First-principles data

| crystal | symmetry | case | expt. | theory | remark | result |
|---|---|---|---|---|---|---|
| LuVO3 | Pnma | at 15 GPa | - | r2SCAN | - | cell volume per atom 10.3 Å3/atom |
| Ti2Ag3 | I4/mmm | at 5 GPa | - | PBEsol | - | D(E) averaged from about 0.2 eV below to about 0.2 eV above E_F 0.947 states/eV per atom; near-E_F spin polarization -6.02 %; max. atomic spin moment m_s 0.481 μ_B |
| orthorhombic iron disilicide | - | at 2 gigapascals | FeSi2 (β, Cmce) at ambient pressure: band gap 0.85 eV (direct, approximate) | HSE06 | - | calculated energy gap 1.69 eV |
| NbMo3CN3 | P3m1, No. 156 | (0001) in-plane biaxial strain of +2.4% | - | r2SCAN | - | strain along the (0001) plane normal -1.353 % |
| Ga2Zn2O5 | P-3m1 | - | - | evGW0@r2SCAN | - | calculated energy gap 3.82 eV |
| RbIrPO6 | P312, No. 149 | - | - | MACE-MPA-0 (machine-learned potential) | - | isotropic shear modulus μ (Hill approximation) 21.39 GPa; aggregate Young's modulus Y (VRH) 57.78 GPa; C11 147.2 GPa; C12 88.64 GPa; C13 18.49 GPa; C33 86.36 GPa |
| Zr2Pt2Se7Te | P3m1 | - | - | r2SCAN+D3(BJ) | - | cell volume per atom 23.9 Å3/atom |
| SO2 (sulphur dioxide) | P21, No. 4 | at 0.5 gigapascals | SO2 (Aea2) at ambient pressure: volume 18.45 Å³/atom (143 K, diffraction) | r2SCAN+D3(BJ) | - | cell volume per atom 16.6 Å3/atom |
| orthorhombic indium vanadate | - | - | volume 13.53 Å³/atom (diffraction) | PET-MAD-S 1.6 (machine-learned potential) | - | cell volume per atom 13.6 Å3/atom |
| CuPtAl12 | R-3, No. 148 | - | - | HSE06 | - | D(E) averaged from about 0.4 eV below to about 0.4 eV above E_F 0.297 states/eV per atom |
| Ba3Ag3AuIn2 | Cm, No. 8 | (100) in-plane biaxial strain of -1% | - | PET-OMat-S (machine-learned potential) | - | cell volume per atom 30.8 Å3/atom |
| Li2TaBiSe6 | R-3 | - | - | r2SCAN | doubtful | D(E) averaged from about 0.2 eV below to about 0.2 eV above E_F 0.696 states/eV per atom |
| S (sulfur) | P-1, No. 2 | - | S (Fddd): volume 25.78 Å³/atom (diffraction) | PET-OMat-S+D3(BJ) (machine-learned potential) | - | cell volume per atom 25.7 Å3/atom |
| Cu2CdSiSe2Te2 | C2 | -2% uniaxial strain along [001] | - | PET-OMAD-S (machine-learned potential) | - | total energy per atom referenced to zero strain 1.210 meV/atom; stress along the uniaxial loading direction (positive for tension) -0.764 GPa |
| KFeSe2 | C2/c | - | - | PBEsol | - | cell volume per atom 25.6 Å3/atom |
| La2Fe2O3S2 | I4/mmm | +2.4% uniaxial strain along [110] | unstrained La2Fe2O3S2 (anti-Sr2MnO2Mn2Sb2 type, tetragonal, I4/mmm): ordered moment 3.3 μB (for Fe, 1.8 K, neutron powder diffraction) | r2SCAN | - | max. atomic spin moment m_s 3.550 μ_B; total energy per atom referenced to zero strain 4.559 meV/atom |